formula  space group  system  experiment  theory  remark  volume [Å³ per atom]
MoNi  Pmma, orthorhombic  -  -  MACE-MPA-0 (machine-learned potential)  -  13.1
Hf₃TaC₄  Pmmm, orthorhombic  -  -  r2SCAN  -  12.1
NaCO₃  R-3c, rhombohedral  -  -  PBEsol  -  12.8
RbK₂P  Fm-3m, cubic  -  -  PBEsol  -  31.3
Ba₃SrHf₂Se₆S₂  C2, monoclinic  -  -  PBEsol  -  31.2
Zr₂Si  I4/mcm, tetragonal  -  volume = 19.29 Å³/atom (diffraction)  mBEEF  -  19.2
Mg₅HgO₆  P-6m2, hexagonal  -  -  r2SCAN  -  12.4
tetra-auricupride (AuCu)  -  -0.8% strain applied along the [001] axis  unstrained AuCu (P4/mmm): volume = 14.39 Å³/atom (diffraction)  PBEsol  -  14.2
YHfIr₂  P4/mmm, tetragonal  -  -  r2SCAN  -  18.7
TaGe₂  P6₂22, hexagonal  P = 20 GPa  TaGe2 (P6222) at ambient pressure: volume = 15.79 Å³/atom (diffraction)  HSE06  -  14.5
Li4CdN2  R-3m  -  -  PET-OMAD-S (machine-learned potential)  -  10.9
L12 TiAl3  Pm-3m  -0.5% uniaxial strain along [110]  -  HSE12s  -  15.4
LaIrP  I41md  -  -  optB88-vdW  -  21.0
Li₂CaMgBr₄Cl₂  P1, triclinic  +2% strain applied along the [010] axis  -  PET-MAD-S 1.6+D3(BJ) (machine-learned potential)  -  24.3
CaAu₂Si₂  I4/mmm, tetragonal  -  volume = 18.70 Å³/atom (diffraction)  r2SCAN  -  18.8
SrCaNCl  P-6m2  -  -  r2SCAN  -  21.0
Ti3Mn2Pd  P4/mmm  -  -  HSE06  -  13.8
AuGe  P63/mmc  -  -  MACE-MPA-0 (machine-learned potential)  -  20.4
MnAlPb  I4mm, tetragonal  -  -  LDA  doubtful: it relaxed to a cell whose proportions differ from the given one's by over 8%  18.5
PtGaGe  F-43m  -  -  HSE06  -  17.7
La₂NiCu  Amm2, orthorhombic  -  -  LDA  -  21.9
MoCo₄Al₃  P4/mmm, tetragonal  -  -  LDA  -  11.6
CaPtNiSi₂  I-4m2, tetragonal  -  -  LDA  -  15.7
SrCO₃  R3m, rhombohedral  -  SrCO3 (Pnma): volume = 12.76 Å³/atom (diffraction)  r2SCAN  -  12.8